Simulation summary

Formula	Space group	Functional	Remark	Result	measured
InPS4	No. 82	r²SCAN+rVV10	-	lowest optical phonon frequency ω_opt(Γ) 88 cm-1; max. Gamma-point phonon frequency (incl. LO/TO splitting) 578 cm-1; mean wavenumber of the polar vibrational modes 126 cm-1	-
PbGa2S4	I4	DFT (r2SCAN)	-	clamped-ion dielectric permittivity ε(∞) 6.92	-
YAuO2	R-3m	hybrid DFT (HSE06)	without LO-TO splitting	ω_max(Γ) 663 cm-1	-
Ni3HgInS2	No. 166	DFT (PBEsol)	-	smallest principal value of the phonon-limited resistivity tensor at 300 K 17.10 μΩ cm; ratio of the largest to the smallest principal resistivity 1.70; phonon-limited electrical resistivity at 77 K from the Ziman formula 3.11 μΩ cm; temperature coefficient of the phonon-limited resistivity at 300 K 0.37 % per K; Drude relaxation time at 300 K 20.4 fs; unscreened plasma energy ħω_p calculated with the PBEsol functional 3.48 eV	-
ScSBr	No. 59	DFT (r2SCAN)	-	total magnetic moment per atom 0.0 μB per atom	-
thallium antimony sulfide	No. 166	hybrid DFT (HSE06)	-	volume per atom 26 Å³ per atom	TlSbS2 (P-1): volume = 26.66 Å³/atom (diffraction)
SrGaSi	No. 187	r²SCAN, from the optical spectrum	-	plasma frequency of the conduction electrons 4.11 eV	-
manganese titanate	No. 62	DFT (r2SCAN)	-	total magnetic moment per atom 0.0 μB per atom	-
NaAgCl2	No. 123	a calculation of effective masses (r²SCAN on HSE06+D3's structure, without spin-orbit coupling)	-	minimum eigenvalue of the hole effective-mass tensor 0.46 m_e; hole effective mass in the heaviest direction 1.26 m_e; energy separation to the next band at the valence band maximum 0.08 eV; minimum interband spacing to the next-higher band over near-edge electron states 3.45 eV; smallest separation ΔE_min to the next band for near-edge hole states 0.01 eV	-
ZrZnGaAl	No. 139	DFT (r2SCAN)	-	total magnetic moment per atom 0.0 μB per atom	-
YNbGeH	I4/mmm	DFT (PBEsol)	-	volume per atom 16 Å³ per atom	-
Hg2AsBr	No. 51	hybrid DFT (HSE06)	-	theoretical minimum direct band gap 1.22 eV	-
magnesium azide	No. 176	DFT (PBEsol)	-	ρ_calc 1.86 g cm⁻³; D(E_F) 0.84 per eV per atom	-
trigonal lithium hexafluorozirconate	-	hybrid DFT (HSE06)	-	theoretical E_g 9.0 eV	-
CsSnF3	R3m	hybrid DFT (HSE06)	-	theoretical E_g 4.1 eV	-
LuHgIn	No. 186	DFT (r2SCAN)	-	ρ_calc 11.38 g cm⁻³; energy above the convex hull of competing phases -45 meV per atom; cohesive energy 2.87 eV/atom; D(E_F) 0.15 per eV per atom	-